SrMg2N2 [P-3m1] by derived from diffusion Monte Carlo on cohesion (with LDA's fixed nodes) and from the RPA on formation and cohesion (on r2SCAN's orbitals) => amount by which the random phase approximation underestimates the cohesive energy 0.08 eV per atom
Na8Ti5O14 (sodium titanium oxide) [P-1] by r2SCAN+U => ρ_calc 3.41 g/cm^3, decomposition energy (negative if stable) -7 meV atom⁻¹
ScVO3 (scandium vanadium oxide) [Pnma] by DFT-HSE06 => average volume per atom 10.3 Å3/atom
NaBiO2 (sodium bismuth oxide) [C2/c] by DFT-r2SCAN => calculated VBM–CBM gap 1.53 eV
Mg-Zr-Zn compound MgZr3Zn4 [I4/mmm], (100)-oriented surface by DFT-r2SCAN => γ_surf 1.64 J/m^2
Ca2GeO4 [P-3m1] by DFT-HSE06 => calculated VBM–CBM gap 4.94 eV
CuPdS2 [P42/mmc] by the RPA on formation and cohesion (on r2SCAN's orbitals) => RPA-calculated E_form -0.269 eV per atom, RPA atomization energy per atom 3.34 eV per atom
CaGaGeH [P3m1] by DFT-r2SCAN => average volume per atom 17.5 Å3/atom [experiment: volume = 17.90 Å³/atom (diffraction)]
Mn-Ga-Al compound MnGaAl [Amm2] by PBEsol+DMFT at 600 K with a fixed double counting => minimum of the magnetic-ion character at the VBM and at the CBM (DMFT, 0 if gapless or if the gap is set by a wide band) 0.00 %, mean long-time local moment on manganese in dynamical mean-field theory 1.44 μ_B
Sc3Ni8Ag [R3m] by DFT-r2SCAN (remark: the magnetic order is undecided) => site magnetic moment (max.) 0.13 μ_B, magnetization 0.05 T, magnitude of the spin polarization at the Fermi level 17 %, lowest energy among non-FM spin configurations, referenced to FM 0.0 meV per magnetic atom
CsCu2Sb2 (cesium copper antimonide) [C2/m], without spin polarization by DFT-r2SCAN => E_f -0.24 eV per atom
Li3BO3 (lithium orthoborate) [P21/c] by r2SCAN+rVV10 => average volume per atom 8.5 Å3/atom [experiment: volume = 8.74 Å³/atom (diffraction)]
zinc-blende GaBi [F-43m] by r2SCAN+rVV10 => E_f 0.01 eV per atom
CsCu3O2 (cesium copper oxide) [P-3m1] by DFT-r2SCAN => ρ_calc 4.68 g/cm^3, decomposition energy (negative if stable) -13 meV atom⁻¹, cohesive energy per atom 3.83 eV per atom
spinel cadmium aluminate by DFT-HSE06 => calculated VBM–CBM gap 4.48 eV
tetragonal palladium oxide (101) [P42/mmc] by DFT-r2SCAN => γ_surf 1.13 J/m^2